DFT results

Within r²SCAN, tetragonal La2AuIn in P4/mmm is found to have a DOS at the Fermi level (SOC included) of 0.77 per eV per atom.
tetragonal CeRuPO in P4/nmm was studied in r²SCAN, where its magnetisation μ0M equals 0.13 T and its spin polarization at the Fermi level equals 74 %. Experiment gives it a saturation moment per atom of 0.3 μB (tetragonal ZrCuSiAs type, single crystal, in a saturating field, in the basal plane, magnetization).